DFT results

barium gallate (BaGa2O4) (space group C2, No. 5); LDA; average volume per atom: 15.1 Å³ per atom
CsCl-type VRu; r2SCAN; average volume per atom: 13.3 Å³ per atom [lab value: volume 13.50 Å³/atom (diffraction)]
Ti-Ta-Nb compound TiTa2Nb3 (space group P4/mmm, No. 123); PBEsol; average volume per atom: 17.4 Å³ per atom
Ta2CAs (space group R3m, No. 160); PET-MAD-S 1.6 (machine-learned potential); average volume per atom: 14.1 Å³ per atom
indium aluminum gallium selenide (In2AlGaSe6) (space group P1, No. 1); HSEsol; average volume per atom: 26.6 Å³ per atom
Hg3ZnS2Te2 (space group Pmm2), -1.2% biaxial strain in the (001) plane; r2SCAN; average volume per atom: 28.5 Å³ per atom
Ga5AlN2P4 (space group P3m1, No. 156), -1.6% biaxial strain parallel to (11-20); PBEsol; average volume per atom: 16.8 Å³ per atom
tin lead sulfide (Sn3PbS8) (space group R-3, No. 148); r2SCAN; average volume per atom: 26.5 Å³ per atom
gold aluminum sulfide (AuAlS2) (space group C2/c, No. 15), +0.75% biaxial strain parallel to (001); PET-OMat-S (machine-learned potential); average volume per atom: 19.6 Å³ per atom
HfZrGe2O8 (space group I-4m2, No. 119), +3% biaxial strain parallel to (100); PET-OMat-S (machine-learned potential); average volume per atom: 12.5 Å³ per atom
MoAl2 (space group Cmmm); r2SCAN; average volume per atom: 15.0 Å³ per atom
FeCo3Cu2 (space group P2/m); PET-OMat-S (machine-learned potential); average volume per atom: 11.3 Å³ per atom